Simulation summary

cubic Al1 Ir7 in Fm-3m
functional: r2SCAN meta-GGA
G-modulus: 203 GPa
modulus of elasticity: 508 GPa
lateral contraction ratio ν: 0.25
density: 20.2 g/cm^3
incompressibility K: 344 GPa
elastic anisotropy (universal index): 0.23

trigonal F6 Hg1 Na1 Rb1 in P312
functional: r2SCAN meta-GGA
G-modulus: 7.6 GPa
modulus of elasticity: 20.5 GPa
lateral contraction ratio ν: 0.34
density: 4.02 g/cm^3
incompressibility K: 21.1 GPa
elastic anisotropy (universal index): 1.6

HfMn6Ga6 in Imm2
functional: r2SCAN meta-GGA
G-modulus: 68.9 GPa
modulus of elasticity: 166 GPa
lateral contraction ratio ν: 0.20
density: 7.90 g/cm^3
incompressibility K: 91.8 GPa
elastic anisotropy (universal index): 0.14

scheelite-type scandium vanadate in I4_1/a
functional: r2SCAN meta-GGA
G-modulus: 52.3 GPa
modulus of elasticity: 143 GPa
lateral contraction ratio ν: 0.36
density: 4.25 g/cm^3
incompressibility K: 171 GPa
elastic anisotropy (universal index): 1.7
observed: ScVO4 (I41/amd): density = 3600 kg/m³; ScVO4 (zircon, I41/amd): bulk modulus = 178 GPa (300 K, high-pressure powder XRD)

VSbF10 in P-1
functional: r2SCAN+rVV10
G-modulus: 6.8 GPa
modulus of elasticity: 17.8 GPa
lateral contraction ratio ν: 0.30
density: 3.52 g/cm^3
incompressibility K: 14.0 GPa
elastic anisotropy (universal index): 2.5

tetragonal Hf1 Mn5 Nb4 in P4/mmm
functional: r2SCAN meta-GGA
G-modulus: 101 GPa
modulus of elasticity: 263 GPa
lateral contraction ratio ν: 0.30
density: 9.48 g/cm^3
incompressibility K: 218 GPa
elastic anisotropy (universal index): 0.80

triclinic F3 O3 V2 in P1
functional: r2SCAN+U
G-modulus: 42.7 GPa
modulus of elasticity: 86.2 GPa
lateral contraction ratio ν: 0.01
density: 3.44 g/cm^3
incompressibility K: 22.6 GPa
elastic anisotropy (universal index): 2.1

orthorhombic Pd1 Sn2 Sr1 in Cmcm
functional: r2SCAN meta-GGA
G-modulus: 21.9 GPa
modulus of elasticity: 58.1 GPa
lateral contraction ratio ν: 0.32
density: 7.03 g/cm^3
incompressibility K: 51.2 GPa
elastic anisotropy (universal index): 1.4

tetragonal Co1 Pt1 Rh1 in I4mm
functional: r2SCAN meta-GGA
G-modulus: 111 GPa
modulus of elasticity: 288 GPa
lateral contraction ratio ν: 0.30
density: 14.6 g/cm^3
incompressibility K: 238 GPa
elastic anisotropy (universal index): 0.56

triclinic Fe1 Ni2 O24 P6 V3 in P1
functional: r2SCAN+U
G-modulus: 58.1 GPa
modulus of elasticity: 154 GPa
lateral contraction ratio ν: 0.33
density: 3.50 g/cm^3
incompressibility K: 148 GPa
elastic anisotropy (universal index): 0.36

orthorhombic Al3 Cu3 Hf1 Zr2 in Amm2
functional: r2SCAN meta-GGA
G-modulus: 81.4 GPa
modulus of elasticity: 204 GPa
lateral contraction ratio ν: 0.25
density: 7.14 g/cm^3
incompressibility K: 136 GPa
elastic anisotropy (universal index): 0.46

cubic Al1 O6 Ru1 Sr2 in Fm-3m
functional: r2SCAN meta-GGA
G-modulus: 115 GPa
modulus of elasticity: 287 GPa
lateral contraction ratio ν: 0.24
density: 5.82 g/cm^3
incompressibility K: 186 GPa
elastic anisotropy (universal index): 0.04

Pd8InTe2 in C2/m
functional: r2SCAN meta-GGA
G-modulus: 30.9 GPa
modulus of elasticity: 85.2 GPa
lateral contraction ratio ν: 0.38
density: 10.8 g/cm^3
incompressibility K: 109 GPa
elastic anisotropy (universal index): 1.2

hexagonal Ba1 Si1 Zn1 in P-6m2
functional: r2SCAN meta-GGA
G-modulus: 34.3 GPa
modulus of elasticity: 83.0 GPa
lateral contraction ratio ν: 0.21
density: 4.78 g/cm^3
incompressibility K: 47.6 GPa
elastic anisotropy (universal index): 0.15

monoclinic Cr1 F6 Na1 Sr1 in P2_1/c
functional: r2SCAN+U
G-modulus: 25.0 GPa
modulus of elasticity: 64.9 GPa
lateral contraction ratio ν: 0.29
density: 3.72 g/cm^3
incompressibility K: 50.0 GPa
elastic anisotropy (universal index): 0.65

SmBi2O4Br in P4/mmm
functional: r2SCAN meta-GGA
G-modulus: 39.3 GPa
modulus of elasticity: 99.7 GPa
lateral contraction ratio ν: 0.27
density: 8.27 g/cm^3
incompressibility K: 64.5 GPa
elastic anisotropy (universal index): 1.6

tetragonal Ir1 Ru1 Y2 in P4/mmm
functional: r2SCAN meta-GGA
G-modulus: 57.1 GPa
modulus of elasticity: 149 GPa
lateral contraction ratio ν: 0.31
density: 9.93 g/cm^3
incompressibility K: 131 GPa
elastic anisotropy (universal index): 0.05

tetragonal Pt1 V7 in I4/mmm
functional: r2SCAN meta-GGA
G-modulus: 79.5 GPa
modulus of elasticity: 213 GPa
lateral contraction ratio ν: 0.34
density: 8.59 g/cm^3
incompressibility K: 218 GPa
elastic anisotropy (universal index): 0.34

tetragonal ordered Hf0.8Zr0.2C in I4/m
functional: r2SCAN meta-GGA
G-modulus: 189 GPa
modulus of elasticity: 451 GPa
lateral contraction ratio ν: 0.19
density: 11.4 g/cm^3
incompressibility K: 243 GPa
elastic anisotropy (universal index): 0.01

monoclinic Sc1 Zr5 in Cm
functional: r2SCAN meta-GGA
G-modulus: 45.5 GPa
modulus of elasticity: 116 GPa
lateral contraction ratio ν: 0.28
density: 5.89 g/cm^3
incompressibility K: 88.2 GPa
elastic anisotropy (universal index): 0.07

monoclinic C3 Si1 V6 in P2_1/m
functional: r2SCAN meta-GGA
G-modulus: 123 GPa
modulus of elasticity: 316 GPa
lateral contraction ratio ν: 0.28
density: 5.68 g/cm^3
incompressibility K: 243 GPa
elastic anisotropy (universal index): 0.30

orthorhombic As2 Ga1 Li1 Na2 in Cmce
functional: r2SCAN meta-GGA
G-modulus: 25.4 GPa
modulus of elasticity: 62.0 GPa
lateral contraction ratio ν: 0.22
density: 3.67 g/cm^3
incompressibility K: 37.1 GPa
elastic anisotropy (universal index): 0.33

orthorhombic La1 Pd2 Rh1 Sn3 Y2 in Amm2
functional: r2SCAN meta-GGA
G-modulus: 41.4 GPa
modulus of elasticity: 109 GPa
lateral contraction ratio ν: 0.32
density: 8.20 g/cm^3
incompressibility K: 101 GPa
elastic anisotropy (universal index): 0.54

trigonal N2 S1 Th2 in P-3m1
functional: r2SCAN meta-GGA
G-modulus: 65.7 GPa
modulus of elasticity: 169 GPa
lateral contraction ratio ν: 0.28
density: 8.96 g/cm^3
incompressibility K: 128 GPa
elastic anisotropy (universal index): 0.14
observed: density = 9.04 g/cm³ (Ce2O2S type, X-ray density, X-ray diffraction)